Compound	Space group	experiment	Theory	Average volume per atom [A^3/atom]
LaRhGe	Pnma	-	DFT-r2SCAN	21
SrLaNiRuO6	Pc	-	r2SCAN+rVV10	12
CsSb2S4	P-1	-	DFT-r2SCAN	30
α-Sr2VO4	I4/mmm	volume 13.22 Å³/atom (diffraction)	DFT-r2SCAN	13
InSb2Se3	C2/m	-	r2SCAN+rVV10	30
Y2HfO5	Cmcm	-	DFT-r2SCAN	16
BaCrF7	P2_1/c	-	r2SCAN+U	14
Rb2NaCrF6	Fm-3m	volume 14.91 Å³/atom (diffraction)	r2SCAN+U	15